Computed values

| formula | space group | system | functional | V/N [A^3/atom] | experiment |
|---|---|---|---|---|---|
| Nb5VSi2 | I4/mcm | no spin | DFT (r2SCAN) | 16.6 | - |
| hexagonal IrBaN | P6₃/mmc, no. 194 | - | r2SCAN+rVV10 | 25.8 | - |
| rhombohedral Co₄ZrTh | R3m, no. 160 | - | DFT (r2SCAN) | 15.1 | - |
| Ca2Ag3Pb | P-6m2 | - | DFT (r2SCAN) | 24.4 | - |
| trigonal VScCO₂ | P3m1, no. 156 | - | r2SCAN+rVV10 | 11.0 | - |
| cubic Ti₂BeO₄ | F4̄3m, no. 216 | - | DFT (PBE) | 9.4 | - |
| Re3O8 | Cmmm | - | DFT (PBE) | 13.1 | - |
| LaV2OF5 | P4/mmm | - | r2SCAN+U | 13.3 | - |
| triclinic GaHgI₄ | P1̄, no. 2 | - | optB86b-vdW | 38.1 | - |
| orthorhombic vanadium(III) oxyfluoride | Ama2, no. 40 | - | r2SCAN+rVV10 | 10.8 | - |
| MoPt2-type Pt₂V | - | - | DFT (r2SCAN) | 14.4 | volume = 14.39 Å³/atom (diffraction) |
| cubic BiCsCl₆ | Fm3̄m, no. 225 | - | r2SCAN+rVV10 | 50.9 | - |
| Pd2HgSb2 | Pmmn | - | r2SCAN+rVV10 | 21.5 | - |
| trigonal RuLa₃I₃ | P3̄1m, no. 162 | - | r2SCAN+rVV10 | 37.4 | RuLa3I3 (P21/m): volume = 36.19 Å³/atom (293 K, diffraction) |
| Y2Hf2O7 | P21 | - | DFT (r2SCAN) | 12.6 | - |
| Ba2Co2O5 | C2/c | - | r2SCAN+U | 16.2 | - |